Within DFT-PBEsol, B1 lead monotelluride is found to have a unit-cell parameter a of 6.442 Å, a density of 8.317 g/cm^3, a mean nearest-neighbor separation of 3.221 Å, a shortest bond length from Pb to its first coordination sphere of 3.221 Å and a first-shell Pb bond distance (max.) of 3.221 Å. When it is measured, a = 6.454 Å (300 K) and the density is 8.16 g/cm³ (300 K).

Within DFT-PBEsol, BaAlGeH [P3m1] is found to have a unit-cell parameter a of 4.330 Å, a c of 5.100 Å, a density of 4.771 g/cm^3 and a mean nearest-neighbor separation of 2.148 Å. When BaAlGeH (P3m1) is measured, a = 4.345 Å (powder diffraction).

Within DFT-PBEsol, tetragonal Al2AsSb [No. 115] (-1% biaxial strain in the (001) plane) is found to have a unit-cell parameter a of 4.141 Å, a c of 5.979 Å, a density of 4.059 g/cm^3, a mean nearest-neighbor separation of 2.523 Å, a shortest bond length from Al to its first coordination sphere of 2.490 Å and a first-shell Al bond distance (max.) of 2.620 Å.

Within DFT-PBEsol, zinc blende boron monophosphide (+0.75% uniaxial strain along [111]) is found to have a unit-cell parameter a of 4.527 Å, a density of 2.991 g/cm^3, a mean nearest-neighbor separation of 1.958 Å, a shortest bond length from P to its first coordination sphere of 1.958 Å, a first-shell P bond distance (max.) of 1.967 Å and an average lateral strain of -0.068 %. In experiments on unstrained BP (cubic, F-43m), the density is 2.97 g/cm³ (theoretical density). In experiments on unstrained BP (zinc blende, F-43m), a = 4.538 Å (single crystal, 100 K, single-crystal XRD).

rock-salt TiN [Fm-3m] was studied in DFT-PBEsol, where its unit-cell parameter a equals 4.207 Å, its density equals 5.521 g/cm^3, its mean nearest-neighbor separation equals 2.103 Å and its average distance from N to its 6 nearest neighbors equals 2.103 Å. Experiment gives it a = 4.23 Å and a density of 5.43 g/cm³ (theoretical density).

rhombohedral GaAlN2 [No. 166] (+0.8% uniaxial strain along [0001]) was studied in DFT-PBEsol, where its unit-cell parameter a equals 2.922 Å, its c equals 14.44 Å, its density equals 5.820 g/cm^3, its mean nearest-neighbor separation equals 2.058 Å, its shortest bond length from N to its first coordination sphere equals 2.043 Å and its first-shell N bond distance (max.) equals 2.102 Å.

Within DFT-PBEsol, alpha-ThSi2-type lanthanum disilicide is found to have a unit-cell parameter a of 4.278 Å, a c of 13.79 Å, a density of 5.135 g/cm^3 and a mean nearest-neighbor separation of 2.604 Å. In experiments on it, a = 4.318, c = 13.84 Å (Cc (ThSi2 type)) and the density is 5 g/cm³ (tetragonal, ThSi2 type).

rock-salt CaTe [Fm-3m] (at 1.5 GPa) was studied in DFT-PBEsol, where its unit-cell parameter a equals 6.220 Å, its density equals 4.628 g/cm^3, its mean nearest-neighbor separation equals 3.110 Å, its shortest bond length from Ca to its first coordination sphere equals 3.110 Å, its first-shell Ca bond distance (max.) equals 3.110 Å and its volume change equals -3.369 %. In the lab, CaTe (B1, Fm-3m) at ambient pressure shows a density of 4.33 g/cm³. In the lab, CaTe (rock-salt, Fm-3m) at ambient pressure shows a = 6.34 Å (298 K).

Within DFT-PBEsol, face-centered cubic metallic silver is found to have a unit-cell parameter a of 4.054 Å, a density of 10.75 g/cm^3, a mean nearest-neighbor separation of 2.867 Å and an average distance from Ag to its 12 nearest neighbors of 2.867 Å. In the lab, Ag (Fm-3m) shows a = 4.08 Å (cubic, 300 K) and a density of 10.5 g/cm³ (bulk).

rhombohedral TiSiC2 [No. 160] (+0.75% biaxial strain in the (0001) plane) was studied in DFT-PBEsol, where its unit-cell parameter a equals 3.193 Å, its c equals 15.92 Å, its density equals 3.543 g/cm^3, its mean nearest-neighbor separation equals 1.932 Å, its shortest bond length from C to its first coordination sphere equals 1.900 Å and its first-shell C bond distance (max.) equals 2.066 Å.

chalcopyrite lithium gallium ditelluride was studied in DFT-PBEsol, where its unit-cell parameter a equals 6.319 Å, its c equals 11.76 Å, its density equals 4.693 g/cm^3, its mean nearest-neighbor separation equals 2.649 Å, its shortest bond length from Te to its first coordination sphere equals 2.623 Å and its first-shell Te bond distance (max.) equals 2.728 Å. As measured, it has a = 6.338, c = 11.701 Å (chalcopyrite, 300 K, powder XRD).

trigonal MgZnO2 [No. 156] was studied in DFT-PBEsol, where its unit-cell parameter a equals 3.266 Å, its c equals 5.125 Å, its density equals 4.269 g/cm^3, its mean nearest-neighbor separation equals 1.972 Å, its shortest bond length from Mg to its first coordination sphere equals 1.964 Å and its first-shell Mg bond distance (max.) equals 1.989 Å.